Simulation summary

Within PBE, NiCr2Mn2Ge4 (Cmce) is found to have a lattice parameter a of 5.355 Å, a lattice parameter b of 14.25 Å and a c-axis lattice parameter of 6.761 Å.
Ti4NbN5 (R-3m) (-0.8% [0001] uniaxial strain) was studied in PBEsol, where its lattice parameter a equals 2.996 Å, its c-axis lattice parameter equals 36.68 Å, its volumetric mass density equals 6.190 g cm⁻³, its average nearest-neighbor distance equals 2.108 Å, its d_min(Nb–first shell) equals 2.184 Å and its maximum distance from Nb to its first-shell neighbors equals 2.184 Å.
epsilon-InSe ((0001) plane strained biaxially by +3%) was studied in PBE+D3(BJ), where its lattice parameter a equals 4.146 Å, its c-axis lattice parameter equals 16.13 Å, its volumetric mass density equals 5.361 g cm⁻³, its average nearest-neighbor distance equals 2.683 Å, its d_min(Se–first shell) equals 2.683 Å and its maximum distance from Se to its first-shell neighbors equals 2.683 Å. In experiments on unstrained InSe (P-6m2), a = 4.005, c = 16.64 Å (X-ray diffraction). In experiments on unstrained InSe (phase not stated), the density is 5.55 g/cm³.
cubic double perovskite Sr2MgWO6 was studied in r2SCAN, where its lattice parameter a equals 7.921 Å, its volumetric mass density equals 6.406 g cm⁻³, its average nearest-neighbor distance equals 2.109 Å, its d_min(O–first shell) equals 1.921 Å and its maximum distance from O to its first-shell neighbors equals 2.040 Å.
Within PBE+D3(BJ), WMo3S7Te (P3m1) is found to have a lattice parameter a of 3.190 Å, a c-axis lattice parameter of 24.60 Å, a volumetric mass density of 6.311 g cm⁻³, an average nearest-neighbor distance of 2.431 Å, a d_min(Te–first shell) of 2.698 Å and a maximum distance from Te to its first-shell neighbors of 2.698 Å.
Nb4InC3 (P63/mmc) (+1.6% uniaxial strain along [0001]) was studied in PBEsol, where its lattice parameter a equals 3.129 Å, its c-axis lattice parameter equals 25.14 Å, its volumetric mass density equals 8.139 g cm⁻³, its average nearest-neighbor distance equals 2.296 Å, its d_min(C–first shell) equals 2.151 Å and its maximum distance from C to its first-shell neighbors equals 2.248 Å.
A sheet of In2GaSe2S (uniaxially strained by -0.75% along a shortest lattice vector) was studied in PBEsol, where its lattice parameter a equals 3.818 Å, its lattice parameter b equals 20.06 Å, its average nearest-neighbor distance equals 2.510 Å, its out-of-plane distance between the outermost atoms equals 5.262 Å, its d_min(In–first shell) equals 2.539 Å and its maximum distance from In to its first-shell neighbors equals 2.764 Å.
Within PBEsol, MgCdZn2O4 (P3m1) (-1% [1-100] uniaxial strain) is found to have a lattice parameter a of 3.291 Å, a c-axis lattice parameter of 21.74 Å, a volumetric mass density of 5.360 g cm⁻³, an average nearest-neighbor distance of 1.989 Å, a d_min(Mg–first shell) of 1.958 Å and a maximum distance from Mg to its first-shell neighbors of 1.993 Å.
Within LDA, Si2N2O (Cmc21) (-1% biaxial strain in the (001) plane) is found to have a lattice parameter a of 8.776 Å, a lattice parameter b of 5.429 Å, a c-axis lattice parameter of 4.845 Å, a volumetric mass density of 2.882 g cm⁻³, an average nearest-neighbor distance of 1.655 Å and a d_min(N–first shell) of 1.713 Å. In experiments on Si2N2O (Cmc21), a = 8.872, b = 5.492, c = 4.849 Å (diffraction, on the paper's own axes). In experiments on unstrained Si2N2O (Cmc21), the density is 2.8 g/cm³ (theoretical (fully dense) density).
FeYAsS (P4/nmm) (no spin) was studied in PBE, where its lattice parameter a equals 4.090 Å, its c-axis lattice parameter equals 8.635 Å, its volumetric mass density equals 5.788 g cm⁻³ and its average nearest-neighbor distance equals 2.541 Å.
Within r2SCAN, ThHg2 (P6_3/mmc) is found to have a lattice parameter a of 4.857 Å, a c-axis lattice parameter of 7.599 Å, a volumetric mass density of 13.55 g cm⁻³, an average nearest-neighbor distance of 2.993 Å, a d_min(Hg–first shell) of 2.883 Å and a maximum distance from Hg to its first-shell neighbors of 3.586 Å. In the lab, it shows a = 4.82, c = 7.49 Å (diffraction).
Within PBE, Mg2AsBr (R3m) (at 2 GPa) is found to have a lattice parameter a of 4.357 Å, a c-axis lattice parameter of 20.13 Å, a volumetric mass density of 3.063 g cm⁻³, an average nearest-neighbor distance of 2.547 Å, a d_min(Mg–first shell) of 2.455 Å and a maximum distance from Mg to its first-shell neighbors of 2.521 Å.
Within PBEsol, Pd5Ge2Si3 (C2/m) (under 4 GPa) is found to have a lattice parameter a of 12.79 Å, a lattice parameter b of 3.848 Å, a c-axis lattice parameter of 6.671 Å, a volumetric mass density of 8.424 g cm⁻³, an average nearest-neighbor distance of 2.417 Å and a d_min(Pd–first shell) of 2.347 Å.
Within PBE, CdSiNSb (P3m1) (+0.75% [1-100] uniaxial strain) is found to have a lattice parameter a of 3.932 Å, a c-axis lattice parameter of 6.559 Å, a volumetric mass density of 5.250 g cm⁻³, an average nearest-neighbor distance of 2.094 Å, a d_min(Si–first shell) of 1.711 Å and a maximum distance from Si to its first-shell neighbors of 1.711 Å.
Within r2SCAN+rVV10, CuO (Cmce) is found to have a lattice parameter a of 3.905 Å, a lattice parameter b of 5.207 Å, a c-axis lattice parameter of 7.836 Å, a volumetric mass density of 6.633 g cm⁻³, an average nearest-neighbor distance of 1.962 Å and a d_min(O–first shell) of 1.962 Å. As measured, CuO (monoclinic, C2/c) has a density of 6.4 g/cm³ (298 K).
Within PBE+D3(BJ), Ga2B4N5As (P3m1) is found to have a lattice parameter a of 2.584 Å, a c-axis lattice parameter of 22.39 Å, a volumetric mass density of 4.203 g cm⁻³, an average nearest-neighbor distance of 1.720 Å, a d_min(B–first shell) of 1.492 Å and a maximum distance from B to its first-shell neighbors of 1.574 Å.
Within PBEsol, CoFe (Imma) ((001) plane strained biaxially by +1.6%) is found to have a lattice parameter a of 2.829 Å, a lattice parameter b of 4.012 Å, a c-axis lattice parameter of 7.849 Å, a volumetric mass density of 8.558 g cm⁻³, an average nearest-neighbor distance of 2.407 Å and a d_min(Co–first shell) of 2.407 Å. In the lab, unstrained CoFe (wairauite, Pm-3m) shows a density of 8.23 g/cm³ (calculated from X-ray cell).
ZrPtSe4 (P2/m) (under 3 GPa) was studied in PBE+D3(BJ), where its lattice parameter a equals 5.692 Å, its lattice parameter b equals 3.725 Å, its c-axis lattice parameter equals 5.897 Å, its volumetric mass density equals 8.012 g cm⁻³, its average nearest-neighbor distance equals 2.575 Å and its d_min(Se–first shell) equals 2.537 Å.
MgZnRh4O8 (F-43m) was studied in PBE, where its lattice parameter a equals 8.620 Å, its volumetric mass density equals 6.525 g cm⁻³ and its average nearest-neighbor distance equals 2.038 Å.
InGa2N3 (I-4m2) (+2% [001] uniaxial strain) was studied in PBEsol, where its lattice parameter a equals 3.259 Å, its c-axis lattice parameter equals 14.36 Å, its volumetric mass density equals 6.455 g cm⁻³, its average nearest-neighbor distance equals 1.993 Å, its d_min(N–first shell) equals 1.963 Å and its maximum distance from N to its first-shell neighbors equals 2.139 Å.
SrPbTi2O6 (I4mm) was studied in PBEsol, where its lattice parameter a equals 5.504 Å, its c-axis lattice parameter equals 7.984 Å, its volumetric mass density equals 6.681 g cm⁻³, its average nearest-neighbor distance equals 2.032 Å and its d_min(Ti–first shell) equals 1.822 Å.
Sc3In3GaN7 (R3m) was studied in PBEsol, where its lattice parameter a equals 3.200 Å, its c-axis lattice parameter equals 54.63 Å, its volumetric mass density equals 6.655 g cm⁻³, its average nearest-neighbor distance equals 2.242 Å, its d_min(Ga–first shell) equals 2.180 Å and its maximum distance from Ga to its first-shell neighbors equals 2.183 Å.
ZrMoPt4Si6 (Pm) (+0.75% [001] uniaxial strain) was studied in PBEsol, where its lattice parameter a equals 5.498 Å, its lattice parameter b equals 3.537 Å, its c-axis lattice parameter equals 9.424 Å, its volumetric mass density equals 10.29 g cm⁻³, its average nearest-neighbor distance equals 2.456 Å and its d_min(Si–first shell) equals 2.401 Å.
Within PBEsol, Sc4InN5 (Immm) is found to have a lattice parameter a of 3.198 Å, a lattice parameter b of 4.511 Å, a c-axis lattice parameter of 15.91 Å, a volumetric mass density of 5.276 g cm⁻³ and an average nearest-neighbor distance of 2.223 Å.
Within PBE, Rb2Hf2O5 (P4/mmm) is found to have a lattice parameter a of 4.064 Å, a c-axis lattice parameter of 9.145 Å, a volumetric mass density of 6.685 g cm⁻³ and an average nearest-neighbor distance of 2.237 Å.
W3TeO12 (Cm) (under 5 GPa) was studied in r2SCAN, where its lattice parameter a equals 10.63 Å, its lattice parameter b equals 10.63 Å, its c-axis lattice parameter equals 3.807 Å, its volumetric mass density equals 6.726 g cm⁻³, its average nearest-neighbor distance equals 1.824 Å and its ⟨dNN⟩ (Te site, 6-fold coordination) equals 1.885 Å.
Within PBEsol, Y2Mn2O7 (Fd-3m) (spins alternating (001) planes) is found to have a lattice parameter a of 9.849 Å, a volumetric mass density of 5.557 g cm⁻³ and an average nearest-neighbor distance of 1.965 Å. As measured, Y2Mn2O7 (Fd-3m) has a = 9.896 Å (powder, X-ray diffraction).
Within PBEsol, NaV2O5 (Pmmn) (at 3 GPa) is found to have a lattice parameter a of 3.596 Å, a lattice parameter b of 11.24 Å, a c-axis lattice parameter of 4.469 Å, a volumetric mass density of 3.767 g cm⁻³, an average nearest-neighbor distance of 1.812 Å and a d_min(V–first shell) of 1.622 Å. In experiments on NaV2O5 (Pmmn), a = 3.611, b = 11.303, c = 4.753 Å (diffraction, on the paper's own axes). In experiments on NaV2O5 (α', Pmn21) at ambient pressure, the density is 3.42 g/cm³ (directly measured density).
Within PBEsol, Si5C4Ge (Cm) (+0.8% biaxial strain in the (001) plane) is found to have a lattice parameter a of 10.88 Å, a lattice parameter b of 3.182 Å, a c-axis lattice parameter of 8.023 Å, a volumetric mass density of 3.589 g cm⁻³, an average nearest-neighbor distance of 1.948 Å and a d_min(Ge–first shell) of 2.294 Å.
Fe5B2P (I4/mcm) ((001) plane strained biaxially by +4.5%) was studied in PBEsol, where its lattice parameter a equals 5.633 Å, its c-axis lattice parameter equals 9.705 Å, its volumetric mass density equals 7.157 g cm⁻³, its average nearest-neighbor distance equals 2.115 Å, its d_min(Fe–first shell) equals 2.127 Å and its maximum distance from Fe to its first-shell neighbors equals 2.675 Å. Experiment gives unstrained Fe5B2P (tetragonal Cr5B3 type, I4/mcm) a = 5.487, c = 10.353 Å (300 K, powder XRD).
Within PBE+U, LiV2O5 (Pmn21) is found to have a lattice parameter a of 3.562 Å, a lattice parameter b of 4.944 Å and a c-axis lattice parameter of 11.61 Å.
AlB5N4P2 (P3m1) (at 1 GPa) was studied in rev-vdW-DF2, where its lattice parameter a equals 2.831 Å, its c-axis lattice parameter equals 18.50 Å, its volumetric mass density equals 2.574 g cm⁻³, its average nearest-neighbor distance equals 1.685 Å, its d_min(P–first shell) equals 1.749 Å and its maximum distance from P to its first-shell neighbors equals 1.761 Å.